According to WC, HfZrO$_{4}$ (hafnium zirconate) (P$\bar{4}$m2, No. 115) (+1% biaxial strain in the (001) plane) has a calculated smallest valence-to-conduction band gap at the same k-point of 4.031 eV. According to DFT (PBEsol), Sc2In3GaN6 (Cm) (-1.2% biaxial strain in the (001) plane) (remark: doubtful) has a m$_{h}$* (harmonic average over directions) of 0.876 m_e. At the DFT (PBE) level, rutile stannic oxide (P4$_{2}$/mnm, No. 136) shows a mean atomic volume of 12.6 A^3/atom. In experiments on it, the volume is 11.92 Å³/atom (diffraction). At the r2SCAN meta-GGA level, TaNbW$_{2}$O$_{8}$ (Cmm2, No. 35) (+2% biaxial strain in the (010) plane) (remark: doubtful: the cells may differ in a second way, such as a distortion that only some of them made, so their differences needn't come from the stated change) shows a b-axis lattice constant of 6.880 Å, a calculated density of 9.003 g/cm³, a nearest-neighbor distance averaged over all atoms of 2.007 Å, a shortest center-to-vertex distance in the O coordination polyhedron of 1.926 Å, a longest O bond length in the first coordination shell of 2.171 Å and an out-of-plane strain ε$_{⊥}$ for the (010) orientation of -1.486 %. At the DFT (PBE) level, ScInGaN$_{3}$ (P3m1, No. 156) (+1.5% uniaxial strain along [1-100]) (remark: doubtful) shows a static dielectric constant ε$_{0}$ of 13.8. According to revPBE, Li$_{2}$NbBiO$_{6}$ (R$\bar{3}$, No. 148) has a mean atomic volume of 12.0 A^3/atom. At the DFT-LDA level, a 2D sheet of Bi$_{2}$Te$_{2}$Se (-0.8% biaxial strain in its plane) shows a conduction band minimum below the vacuum level of 4.61 eV. According to PET-MAD-S 1.6 (machine-learned potential), Al$_{2}$B$_{4}$N$_{3}$Sb$_{3}$ (P3m1, No. 156) (remark: doubtful: it includes the strain energy of another functional's geometry) has a formation energy per atom of 0.47 eV per atom. According to DFT (PBE), Al$_{2}$InN$_{3}$ (P$\bar{3}$m1, No. 164) (-2% biaxial strain in the (0001) plane) has an effective mass of electrons of 0.38 m_e. At the revPBE level, Ru$_{4}$GeSi$_{3}$ (R3, No. 146) (remark: doubtful: it includes the strain energy of another functional's geometry) shows a formation energy per atom of -0.51 eV per atom. According to r2SCAN meta-GGA, ZnFe$_{2}$Al$_{2}$O$_{7}$ (C2/c, No. 15) has a maximum spin magnetic moment on a single atom of 4.060 μ_B. According to DFT-LDA, GaP (gallium(III) phosphide) has a mean atomic volume of 19.5 A^3/atom. In experiments on GaP (F-43m), the volume is 20.24 Å³/atom (diffraction).